First-principles data

Q: What does DFT-PBEsol give for cubic O₃SnSr (space group #221) (at 8 GPa)?
A: The volume per atom is 12.8 Å³ per atom.
In experiments on O3SnSr (Pnma) at ambient pressure, the volume is 13.13 Å³/atom (diffraction).

Q: What does PW91 give for ordered CdS₀.₅Se₀.₅ (space group #156) (P3m1 order with 33% unlike pairs) (remark: doubtful: it includes the strain energy of another functional's geometry)?
A: The enthalpy of formation is -0.62 eV per atom.

Task: estimate the PET-OMat-S (machine-learned potential) result for CoFe₅Ni₄ (space group #10) (+1% biaxial strain in the (001) plane).
Answer: volume per atom 11.4 Å³ per atom

Task: estimate the PET-MAD-S 1.6 (machine-learned potential) result for AsGaInP (space group #160) (+0.75% biaxial strain in the (0001) plane).
Answer: E(ε) − E(0) 1.106 meV atom⁻¹ and direction-averaged in-plane stress σ_ip (positive for tension) 0.963 GPa

Q: What does DFT (LDA) give for simple cubic Ge (space group Pm-3m)?
A: The volume per atom is 19.0 Å³ per atom.
Measurements on Ge (Fd-3m) find a volume of 22.64 Å³/atom (298 K, diffraction).

Task: estimate the LAK result for HfVMn (space group Imma) (+2% uniaxial strain along [001], other dimensions held).
Answer: D(E) averaged from about 0.2 eV below to about 0.2 eV above E_F 0.493 states/eV per atom

Task: estimate the DFT-PBE result for O₃W (space group #129) (-4.5% biaxial strain in the (110) plane, other dimensions held).
Answer: calculated energy gap 0.65 eV
When O3W (P21/c) is measured, the band gap is 2.6 eV (n-type).

Task: estimate the DFT-PBE result for PdSeO4 (space group C2/c) (+1.2% shear strain between [100] and [010]).
Answer: directionally averaged hole effective mass (harmonic mean) 3.526 m_e, E(ε) − E(0) 0.188 meV atom⁻¹ and shear stress σ_s 0.270 GPa

Task: estimate the DFT-PBEsol result for GeO₈Si₂Ti (space group #156).
Answer: enthalpy of formation -2.57 eV per atom

Task: estimate the DFT-PBEsol result for a sheet of MoTe2 (remark: without LO-TO splitting).
Answer: highest-frequency Γ mode without LO–TO splitting 296 cm^-1

Task: estimate the SCAN result for AlAs₄Ga₂In (space group #6) (+0.8% uniaxial strain along [010]).
Answer: calculated minimum direct band gap 0.804 eV

Q: What does rev-vdW-DF2 give for GeS (space group R3m)?
A: The unit-cell edge length a is 3.798 Å, the c is 9.823 Å, the density ρ is 4.251 g/cm3, the mean nearest-neighbour (NN) spacing is 2.559 Å, the shortest Ge nearest-neighbour distance is 2.559 Å and the maximum first-shell bond length around germanium is 2.559 Å.
When GeS (amorphous) is measured, the density is 3.31 g/cm³.

Q: What does PBE+D3(BJ) give for InS₂Se₂Ta (space group #6) (+1% biaxial strain in the (100) plane, other dimensions held) (remark: without LO-TO splitting)?
A: The highest-frequency Γ mode without LO–TO splitting is 326 cm^-1.

Q: What does SCAN give for CSi₄Sn (space group #156) (+0.8% biaxial strain in the (0001) plane) (remark: doubtful)?
A: The D(E) averaged from about 0.2 eV below to about 0.2 eV above E_F is 0.146 states/eV per atom.

Task: estimate the PET-MAD-S 1.6 (machine-learned potential) result for Mg₃P₂ (space group #164).
Answer: incompressibility 66 GPa

Task: estimate the PET-OMAD-S (machine-learned potential) result for O₆Pb₂TiZr (space group #99) (+1% biaxial strain in the (001) plane, other dimensions held).
Answer: E(ε) − E(0) 2.518 meV atom⁻¹ and direction-averaged in-plane stress σ_ip (positive for tension) 2.935 GPa

Q: What does rVV10 give for CoI₂ (space group #12)?
A: The D(E) averaged from about 0.4 eV below to about 0.4 eV above E_F is 1.003 states/eV per atom, the spin polarisation in the vicinity of the Fermi level is -26.31 % and the maximum local spin moment is 1.684 Bohr magnetons.

Q: What does SevenNet-l3i5 (machine-learned potential) give for Na2GaAlO4 (space group C2/m) (remark: without LO-TO splitting)?
A: The highest-frequency Γ mode without LO–TO splitting is 575 cm^-1.

Task: estimate the PBE+D3 result for ClNZn₂ (space group #160).
Answer: volume per atom 16.9 Å³ per atom

Q: What does DFT-PBEsol give for AuLiO₆Ta₂ (space group #146) (on the lattice of LiAgTa2O6) (remark: doubtful)?
A: The effective mass of electrons is 1.16 m_e.

Q: What does DFT-PBEsol give for ZrCr2N3 (space group I4/mmm) (remark: not the ground state)?
A: The D(E) averaged from about 0.2 eV below to about 0.2 eV above E_F is 0.488 states/eV per atom, the spin polarisation in the vicinity of the Fermi level is 39.48 %, the modulus of rigidity (Hill average) is 155.0 GPa, the Young's modulus (Voigt–Reuss–Hill average) is 383.2 GPa, the stiffness matrix element C11 is 445.6 GPa and the stiffness matrix element C12 is 152.8 GPa.

Task: estimate the DFT-PBE result for Ge₂Se₃Sn₄Te₃ (space group #156) (remark: doubtful: it includes the strain energy of another functional's geometry).
Answer: enthalpy of formation -0.27 eV per atom

Q: What does DFT-PBE give for As₂BiMg₆Sb (space group #39)?
A: The D(E) averaged from about 0.4 eV below to about 0.4 eV above E_F is 0.041 states/eV per atom and the energy difference ΔE with respect to the Fmm2 ordered configuration is -13.86 meV atom⁻¹.

Q: What does DFT-PBE give for LaScO3 (space group P3m1)?
A: The volume per atom is 14.2 Å³ per atom.
Experimentally, LaScO3 (Pnma) has a volume of 13.31 Å³/atom (diffraction).